| Formula | Space group | Case | experiment | Method | Remark | Result |
|---|---|---|---|---|---|---|
| tetragonal KAgO | No. 139 | - | - | DFT (PBEsol) | doubtful | harmonic mean of the directional hole effective masses 2.982 m_0 |
| orthorhombic Ti3Mo3Al4 | No. 38 | - | - | DFT (PBEsol) | - | atomic volume 15.5 A^3/atom |
| monoclinic NbW6 | No. 12 | - | - | GFN1-xTB (tight binding) | - | atomic volume 16.8 A^3/atom |
| L10 FeNi | P4/mmm | -2% uniaxial strain along [110] | unstrained FeNi (P4/mmm): volume = 11.49 Å³/atom (diffraction) | PET-OMat-S (machine-learned potential) | - | atomic volume 11.1 A^3/atom |
| trigonal ScAlBN3 | No. 164 | - | - | PET-OMat-S (machine-learned potential) | - | E_form -0.63 eV per atom |
| Ag3AsS3 | R3c | +3% uniaxial strain along [0001] | unstrained Ag3AsS3 (R3c): smallest direct gap = 2.17 eV (optical absorption) | r2SCAN meta-GGA | - | calculated minimum direct band gap 1.653 eV |
| α-BiB3O6 | C2 | +0.75% biaxial strain in the (100) plane | - | DFT (PBE) | - | CBM effective mass 0.97 m_0 |
| TiSiO4 | P2 | +3% biaxial strain in the (100) plane | - | DFT (PBEsol) | - | unit-cell edge length a 5.794 Å; unit cell dimension b 5.492 Å; c 9.517 Å; density ρ 2.302 g/cm3; average nearest-neighbor distance 1.678 Å; shortest O–X distance (X in the first shell) 1.625 Å |